When GaVO4 (R-3) is calculated with r2SCAN+rVV10, the average volume per atom is 12.3 Å^3/atom.
We ran r²SCAN on BeB2 (P6/mmm) and found that its mass density is 2.38 g/cm3, its energy relative to the most stable decomposition products is 253 meV per atom, its E_coh is 5.25 eV atom⁻¹ and its Fermi-level density of states is 0.15 per eV per atom. Measurements on BeB2 (hexagonal, P6/mmm) find a density of 2.42 g/cm³ (theoretical density).
When a BaReOsB2(001) slab (I-4m2) is calculated with r²SCAN, the WF is 1.85 eV.
We ran DD-r2SCANH with spin-orbit coupling on Ga4GeO4 (I-4) and found that its calculated bandgap is 2.17 eV.
When Zn2Si2As3P (C2) is calculated with r²SCAN, the total magnetic moment per atom is 0.00 μB/atom.
We ran r²SCAN on a (100)-oriented surface of AgO (silver(II) oxide) (C2/m) and found that its WF is 5.80 eV.
When Ni11GaGe4Si2O24 (P-3m1) is calculated with r²SCAN, the bulk modulus K is 209 GPa.
We ran r²SCAN on Al2O3 (alumina) (R-3) and found that its total magnetic moment per atom is 0.00 μB/atom.
When a WTe5(001) slab (Cmcm) is calculated with r2SCAN+rVV10, the WF is 4.53 eV.
We ran r2SCAN+rVV10 on Na2CuAsS4 (Pc) and found that its mass density is 3.01 g/cm3, its energy relative to the most stable decomposition products is 48 meV per atom and its E_coh is 3.40 eV atom⁻¹.
When Cs2HgSnTe4 (Fddd) (temperature: 300) is calculated with Boltzmann equation in r2SCAN+rVV10, the direction-averaged lattice thermal conductivity κL at 300 K from dispersion-corrected r2SCAN is 0.26 W m⁻¹ K⁻¹, the minimum over directions of the lattice thermal conductivity κl at 300 K from r2SCAN Boltzmann transport is 0.20 W m⁻¹ K⁻¹, the max-to-min anisotropy ratio of the phonon thermal conductivity at 300 K from r²SCAN BTE calculations is 1.56, the mean ratio of phonon line width to phonon frequency at 300 K (DFT-BTE, r2SCAN) is 7.10 % and the ratio of coherence conductivity κc to total lattice thermal conductivity κL at 300 K (BTE with the r2SCAN functional) is 34.00 %.
When Cu2O3 (Fdd2) (temperature: 900, bands: hse06, carriers: electrons, doping: 19) is calculated with AMSET without the carriers' screening of phonons (r2SCAN's bands fitted to HSE06's, with spin-orbit coupling), the n-type Seebeck coefficient S (10¹⁹ cm⁻³, 900 K, AMSET) is -541 μV K⁻¹, the n-type PF_max at 900 K calculated with AMSET is 80.4 μW/(cm K²), the maximum n-type power factor along the best axis at 900 K (AMSET) is 115.3 μW/(cm K²), the n-type power factor anisotropy at 900 K (AMSET, best-axis peak over worst-axis value at the same doping) is 2.4 and the peak n-type ZT at 900 K with an assumed lattice thermal conductivity is 2.93.
When Na2AlTaO5 (Pnma) is calculated with r²SCAN, the total magnetic moment per atom is 0.00 μB/atom.
We ran r²SCAN on orthorhombic gadolinium scandate and found that its elastic shear modulus is 88 GPa and its Young's modulus E is 228 GPa.
We ran r²SCAN on hexagonal vanadium disilicide and found that its bulk modulus K is 188 GPa. When VSi2 (P6422) is measured, the bulk modulus is 167.2 GPa (single crystal, Hill average of measured single-crystal elastic constants).
We ran r²SCAN on Na2AlNbO5 (Ima2) and found that its E_f is -2.75 eV atom⁻¹.
When CrTaO4 (chromium tantalate) (P4_2/n) is calculated with r2SCAN+U, the average volume per atom is 13.5 Å^3/atom.
When ZrGeO4 (I41/amd) (temperature: 300) is calculated with r²SCAN, the lattice thermal conductivity along the c axis at 300 K (BTE, r2SCAN) is 15.67 W m⁻¹ K⁻¹ and the r2SCAN-calculated κph/CLTE at T = 300 K is 5.28 MW/m.
When Mg2GaSbN4 (Pmn21) is calculated with r2SCAN for the defects, against the other code's G0W0 band edges, the p-type doping limit above the G0W0 VBM is 1.77 eV and the n-type dopability limit EC − EF (EC from one-shot GW) is 0.38 eV.
We ran r²SCAN on NaMn2Te3 (P-3m1) and found that its bulk modulus K is 40 GPa.
We ran r²SCAN on the (203) surface of Sc3TaO7 (C2/m) and found that its surface energy γ is 1.01 J/m2.
We ran r²SCAN on Th5SnSi2 (I4/mcm) and found that its maximum local magnetic moment is 0.06 Bohr magnetons, its Js is 0.00 T, its magnitude of the spin polarisation P at the Fermi energy is 0.00 % and its ferromagnetic stabilization energy relative to the lowest competing magnetic order is -4.9 meV per magnetic atom.
When PdSiSe (Pca2_1) (temperature: 900, bands: hse06, carriers: holes, doping: 19) is calculated with AMSET without the carriers' screening of phonons (r2SCAN's bands fitted to HSE06's, with spin-orbit coupling), the relative contribution of polar optical phonons to hole scattering in the pure crystal at 900 K is 76 %, the inverse hole lifetime due to polar phonons in the impurity-free crystal at 900 K is 40.1 per ps, the AMSET electrical conductivity at 900 K for a hole concentration of 10¹⁹ cm⁻³ is 165 S/cm and the thermoelectric power from AMSET for 10¹⁹ holes/cm³ at 900 K is 104 μV K⁻¹.
When molybdenite (molybdenum disulfide) (P6_3/mmc) (temperature: 300) is calculated with Boltzmann equation in r2SCAN+D4, the directionally averaged lattice thermal conductivity κL at 300 K from the r2SCAN phonon BTE is 67.45 W m⁻¹ K⁻¹, the lattice thermal conductivity along the least conductive direction at 300 K (dispersion-corrected r2SCAN) is 1.89 W m⁻¹ K⁻¹, the max-to-min anisotropy ratio of the phonon thermal conductivity at 300 K from r²SCAN BTE calculations is 52.93, the mode-averaged phonon linewidth normalized by frequency at 300 K in r2SCAN with van der Waals corrections is 0.2 % and the ratio of coherence conductivity κc to total lattice thermal conductivity κL at 300 K (BTE with the r2SCAN functional) is 0.03 %. Experimentally, it has a thermal conductivity of 52 W/(m K) (298 K, few-layer).